WC gives GdCo5 in P6/mmm (-3% uniaxial strain along [0001]) a net magnetic moment of 2.34 μB/atom. In the lab, unstrained GdCo5 (CaCu5 type, P6/mmm) shows a saturation moment per atom of 0.267 μB. LDA predicts that rock-salt SnTe in Fm-3m has a volume of 30.5 Å³/atom. When it is measured, the volume is 31.55 Å³/atom (diffraction). PET-OMat-S (machine-learned potential) gives Fe13Ni3 in P4/mmm a volume of 11.5 Å³/atom. LDA gives ZrO2 in Pca21 (-1% biaxial strain in the (100) plane) a mean electron effective mass of 1.21 m_e. GW (G0W0@PBE) gives Ba2BiTaO6 in R-3 (-3% biaxial strain in the (0001) plane) a calculated band gap of 3.36 eV. Experiment gives Ba2BiTaO6 (R-3) a band gap of 3.2 eV (film, 40 nm, optical absorption). PBE+D3(BJ) gives Bi3AsSe2S in Cm (at 8 GPa) a volume of 22.5 Å³/atom. PET-OMat-S (machine-learned potential) predicts that Ir2Ni2GeSi3 in Pm has a bulk modulus of 173 GPa. PET-MAD-S 1.6 (machine-learned potential) gives GeSiO4 in F-43m a volume of 18.7 Å³/atom. PBEsol predicts that CsCl-type BeNi has a lattice constant a of 2.583 Å, a density of 6.522 g/cm³ and a mean distance to the nearest neighbour of 2.237 Å. In experiments on it, a = 2.62 Å (CsCl type, 298 K) and the density is 6.252 g/cm³ (X-ray density). PET-OMat-S (machine-learned potential) gives Pb3Cd2S3Se2 in R3m a lowest optical phonon at the zone centre (negative if imaginary) of -44.19 cm⁻¹. PET-OMAD-S (machine-learned potential) gives Ga6PN5 in P31m a bulk modulus of 155 GPa. GFN1-xTB (tight binding) predicts that MnP-type NiSi in Pnma (remark: doubtful: it relaxed to a cell whose proportions differ from the given one's by over 8%) has a volume of 13.9 Å³/atom. Measurements on it find a volume of 12.09 Å³/atom (diffraction). LDA predicts that Pb2TeS in Cm has a volume of 28.9 Å³/atom. PW91 gives hcp Fe in P63/mmc (+3% uniaxial strain along [11-20], other dimensions held) (remark: doubtful) a calculated band gap of 0.00 eV. In the lab, unstrained Fe (Im-3m) shows a band gap of 0 eV (a metal, no gap). r2SCAN predicts that K2PbO3 in Cmc21 has a calculated band gap of 1.65 eV. PET-OMat-S (machine-learned potential) predicts that CdZnS2 in P3m1 has a volume of 23.1 Å³/atom. LDA predicts that ZrSnS4 in P-3m1 has a mean electron effective mass of 0.47 m_e. PBE predicts that Ta5VC2N4 in Cm has a volume of 11.5 Å³/atom. MS2 predicts that SnSi3 in P-4m2 (+5.4% shear strain between [100] and [001]) has a calculated band gap of 0.34 eV. SCAN gives Ag2PtNi in P3m1 (remark: doubtful: it includes the strain energy of another functional's geometry) a formation energy of 0.04 eV/atom. PBE predicts that Sn3SSeTe in C2 has a volume of 28.8 Å³/atom. GFN1-xTB (tight binding) gives hexagonal diamond Sn in P63/mmc a bulk modulus of 58 GPa. Experimentally, Sn (I41/amd) has a bulk modulus of 53 GPa. PBEsol gives PtNi3SiGe3 in Pm (-3.6% biaxial strain in the (001) plane) a volume of 13.2 Å³/atom. r2SCAN predicts that MgCd2ZnS4 in Pmmm (at 6 GPa) has a volume of 17.7 Å³/atom. RPBE predicts that InAlBi2 in Pmmm has a volume of 29.6 Å³/atom. PBE predicts that PtNi3 in Pmmm (+0.8% uniaxial strain along [010]) has a net magnetic moment of 0.56 μB/atom. Experimentally, unstrained Ni0.75Pt0.25 (alloy) has a saturation moment per atom of 0.44 μB. LDA gives full-Heusler VCo2Sn a density of states within about 0.2 eV of the Fermi level of 0.983 states/eV per atom, a mean Fermi velocity of 1.623 10⁵ m/s, a spin polarisation near the Fermi level of 71.30 % and a largest spin moment on one atom of 1.067 μB. PBE+D3 gives β-GaS in P63/mmc (-2.25% biaxial strain in the (0001) plane, other dimensions held) an energy relative to the unstrained cell of 10.81 meV/atom and a mean in-plane stress, positive in tension of -3.399 GPa. PBE gives MnFePd6 in P4/mmm a formation energy of -0.17 eV/atom. WC predicts that Cd3Ga2SiO8 in Cm has a mean electron effective mass of 0.19 m_e. optB86b-vdW predicts that fluorite-type AuGa2 has a density of states within about 0.2 eV of the Fermi level of 0.322 states/eV per atom, a mean Fermi velocity of 11.19 10⁵ m/s, a shear modulus (Hill average) of 15.78 GPa, a Young's modulus (Hill average) of 44.30 GPa, an elastic constant C11 of 89.93 GPa and an elastic constant C12 of 69.51 GPa. PET-OMAD-S+D3(BJ) (machine-learned potential) predicts that InGaCdO4 in R3m (+6.75% shear strain between [1-100] and [11-20]) has an energy relative to the unstrained cell of 7.381 meV/atom and a shear stress of 2.789 GPa.